DFT results

Within DFT (PBE), Cd2ZnS2Se (Imm2) (-1.6% biaxial strain in the (010) plane) (remark: without LO-TO splitting) is found to have a highest Γ-point phonon frequency of 286 cm^-1.
Within DFT (PBEsol), a 2D sheet of NbSe<sub>2</sub> (strained -2.4% along both in-plane axes) (remark: without LO-TO splitting) is found to have a highest Γ-point phonon frequency of 306 cm^-1.
cubic perovskite LiTaO<sub>3</sub> was studied in PET-MAD-S 1.6 (machine-learned potential) (remark: without LO-TO splitting), where its highest Γ-point phonon frequency equals 607 cm^-1.
rhombohedral NaBiS<sub>2</sub> (#166) ((0001)-plane biaxial strain: -1.5%, cell clamped out of plane) was studied in DFT (PBE) (remark: without LO-TO splitting), where its highest Γ-point phonon frequency equals 256 cm^-1.
In the lab, unstrained SiC (3C (zinc blende), F-43m) shows a highest zone-centre phonon of 797.5 cm⁻¹ (292 K, FTIR reflectance). Within non-SCC DFTB (tight binding), rock-salt SiC (Fm-3m) (+2% biaxial strain in the (001) plane) (remark: without LO-TO splitting) is found to have a highest Γ-point phonon frequency of 888 cm^-1.
Within GFN1-xTB (tight binding), zincblende Sn<sub>0.5</sub>Ge<sub>0.5</sub> (ε<sub>biax</sub> = +1.5% in the (001) plane) (remark: without LO-TO splitting) is found to have a highest Γ-point phonon frequency of 225 cm^-1.
Within DFT (PBE), trigonal Al<sub>3</sub>SbAs<sub>2</sub> (#156) (remark: without LO-TO splitting) is found to have a highest Γ-point phonon frequency of 359 cm^-1.
Mg4PBr5 (P-62m) was studied in DFT (r2SCAN) (remark: without LO-TO splitting), where its highest Γ-point phonon frequency equals 386 cm^-1.
orthorhombic GeSi<sub>5</sub> (#51) (external pressure of 4.5 GPa) was studied in GFN1-xTB (tight binding) (remark: without LO-TO splitting), where its highest Γ-point phonon frequency equals 480 cm^-1.
rhombohedral B<sub>2</sub>NP (#160) was studied in DFT (PBEsol) (remark: without LO-TO splitting), where its highest Γ-point phonon frequency equals 986 cm^-1.
Within PET-OMat-S (machine-learned potential), rutile NbO<sub>2</sub> (#136) (remark: without LO-TO splitting) is found to have a highest Γ-point phonon frequency of 671 cm^-1.
Within MACE-MPA-0 (machine-learned potential), rhombohedral Mg<sub>2</sub>TiSiO<sub>6</sub> (#146) ([0001] axis strained uniaxially by +3%) (remark: without LO-TO splitting) is found to have a highest Γ-point phonon frequency of 713 cm^-1.
HfZr3O8 (Pmm2) (+0.8% biaxial strain in the (100) plane) was studied in PET-MAD-S 1.6+D3(BJ) (machine-learned potential) (remark: without LO-TO splitting), where its highest Γ-point phonon frequency equals 699 cm^-1.
Within PET-MAD-S 1.6 (machine-learned potential), tetragonal TaNb<sub>2</sub>Ru<sub>9</sub> (#123) (remark: without LO-TO splitting) is found to have a highest Γ-point phonon frequency of 213 cm^-1.
rhombohedral Fe<sub>5</sub>CuSe<sub>6</sub> (#148) was studied in MACE-MPA-0 (machine-learned potential) (remark: without LO-TO splitting), where its highest Γ-point phonon frequency equals 161 cm^-1.
Experimentally, unstrained Li2O (antifluorite, Fm-3m) has a highest zone-centre phonon of 520 cm⁻¹ (powder, Raman spectroscopy). Within r2SCAN+D3(BJ), cubic Li<sub>2</sub>O (#225) (ε<sub>biax</sub> = +2.4% in the (001) plane) (remark: doubtful; without LO-TO splitting) is found to have a highest Γ-point phonon frequency of 565 cm^-1.
Within MEAM (force field), Fe2Co3Ni2 (I4mm) (remark: without LO-TO splitting) is found to have a highest Γ-point phonon frequency of 292 cm^-1.
tetragonal ordered ZnS<sub>0.5</sub>Se<sub>0.5</sub> (#115) ([001] axis strained uniaxially by -1.2%) was studied in DFT (PBE) (remark: without LO-TO splitting), where its highest Γ-point phonon frequency equals 271 cm^-1.
Within DFT (PBEsol), trigonal ordered In<sub>0.5</sub>Al<sub>0.5</sub>N (#156) (cell parameters taken from InGaN<sub>2</sub>) (remark: without LO-TO splitting) is found to have a highest Γ-point phonon frequency of 720 cm^-1.
Within GFN1-xTB (tight binding), trigonal Ge<sub>3</sub>C (#156) (remark: without LO-TO splitting) is found to have a highest Γ-point phonon frequency of 580 cm^-1.
Within AM05, orthorhombic PbTaGe<sub>2</sub> (#25) (remark: without LO-TO splitting) is found to have a highest Γ-point phonon frequency of 261 cm^-1.
rhombohedral Sc<sub>2</sub>InAlO<sub>6</sub> (#146) was studied in MACE-MPA-0 (machine-learned potential) (remark: without LO-TO splitting), where its highest Γ-point phonon frequency equals 634 cm^-1.
Within DFT (r2SCAN), trigonal AlB<sub>2</sub>N<sub>2</sub>P (#156) (remark: without LO-TO splitting) is found to have a highest Γ-point phonon frequency of 983 cm^-1.
Within SevenNet-0 (machine-learned potential), trigonal In<sub>2</sub>AlP<sub>2</sub>As (#156) (remark: without LO-TO splitting) is found to have a highest Γ-point phonon frequency of 384 cm^-1.
Within EAM (force field), cubic Cu<sub>3</sub>Co (#225) (remark: not the ground state; without LO-TO splitting) is found to have a highest Γ-point phonon frequency of 238 cm^-1.
tetragonal RuIrNiAl<sub>3</sub> (#99) was studied in MACE-MPA-0 (machine-learned potential) (remark: without LO-TO splitting), where its highest Γ-point phonon frequency equals 360 cm^-1.
anti-CdI2-type Ti2O (P-3m1) (-4.5% biaxial strain in the (0001) plane, other dimensions held) was studied in GFN1-xTB (tight binding) (remark: without LO-TO splitting), where its highest Γ-point phonon frequency equals 376 cm^-1.
Within MACE-MPA-0 (machine-learned potential), tetragonal ordered Hf<sub>0.5</sub>Ti<sub>0.5</sub>O<sub>2</sub> (#119) ((001)-plane biaxial strain: +2.4%, cell clamped out of plane) (remark: without LO-TO splitting) is found to have a highest Γ-point phonon frequency of 544 cm^-1.
Ru11Rh (Amm2) was studied in GFN1-xTB (tight binding) (remark: without LO-TO splitting), where its highest Γ-point phonon frequency equals 215 cm^-1.
Within DFT-LDA, MnSe (Fm-3m) (remark: without LO-TO splitting) is found to have a highest Γ-point phonon frequency of 203 cm^-1.
Within PET-OMat-S (machine-learned potential), trigonal Nb<sub>2</sub>Ge (#164) (remark: without LO-TO splitting) is found to have a highest Γ-point phonon frequency of 268 cm^-1.
tetragonal MnCoPd<sub>3</sub>Pt<sub>3</sub> (#115) was studied in SevenNet-l3i5 (machine-learned potential) (remark: without LO-TO splitting), where its highest Γ-point phonon frequency equals 223 cm^-1.